Computed values

RbSbSr (P4/nmm) / r²SCAN+rVV10 / E_form -0.95 eV/atom
ordered Rb0.5Li0.5O (C2/m) / r²SCAN / shear modulus G 21 GPa / E-modulus 54 GPa
Ca2PtGeP4 (P1) / r²SCAN / E_form -0.88 eV/atom
Ga2InLuO6 (Pbca) / r²SCAN / volume per atom 13.0 Å³ per atom
AlHLiO (Cm) / r²SCAN+rVV10 / energy relative to competing phases 56 meV per atom
vanadia (C2/c) / r²SCAN / theoretical Eg 1.88 eV; vs expt.: V2O5 (orthorhombic Pmmn): optical gap = 2.08 eV (powder, 300 K, UV-vis diffuse reflectance)
O4Ru2Sr (Cmmm) / r²SCAN / net spin moment 0.00 μB/atom
Bi2SbSe3 (P-3m1) / HSE06 with spin-orbit coupling / energy gap Eg from HSE06 with spin-orbit interaction 0.00 eV / E_inv (HSE06, negative for inverted bands) -0.19 eV
Co2In4SnZr4 (P2/m) / r²SCAN / E_form -0.41 eV/atom
AgCu2Se2 (P21/c) / r²SCAN+rVV10 / volume per atom 18.6 Å³ per atom
TbH3 (Pmmn) / r²SCAN (remark: 4f moments left out) / net spin moment 0.00 μB/atom
CaSe2Zn (Pnma) / r²SCAN / volume per atom 26.0 Å³ per atom